Simulation summary

## ZrSrO2Se (P4mm)
TASK results
computed direct gap Eg,dir: 3.865 eV

## BiOsBa2O6 (R-3), uniaxial strain ε = -1.5% along [1-100]
SOGGA results
remark: not the ground state; doubtful: the cells may differ in a second way, such as a distortion that only some of them made, so their differences needn't come from the stated change
volume per atom: 15 Å³ per atom

## ferroelectric TaLiO3 (R3c), uniaxial strain ε = +1.5% along [0001]
PET-OMat-S (machine-learned potential) results
strain energy: 1.723 meV per atom
stress along the uniaxial loading direction (positive for tension): 3.323 GPa

## half-Heusler TiCoAs (F-43m), at 8 GPa
LDA results
volume per atom: 13 Å³ per atom

## TiNiCu (I4mm)
AM05+SOC results
mean density of states in a window of roughly ±0.2 eV centred on EF: 0.497 states/eV per atom

## NiTi2 (I4/mcm)
PBEsol results
lowest optical phonon frequency at Γ (imaginary shown as negative): 137.9 cm-1

## ordered Ga0.25Al0.75N (P3m1), uniaxial strain ε = +1.5% along [0001]
TASK results
computed energy band gap: 4.6 eV
observed: Ga0.25Al0.75N (alloy, wurtzite, P63mc): band gap = 5.25 eV (film, 300 K, deep-UV photoluminescence)

## Nb2MoPd (P4/mmm)
HSE06 results
formation energy per atom: -0.2 eV atom⁻¹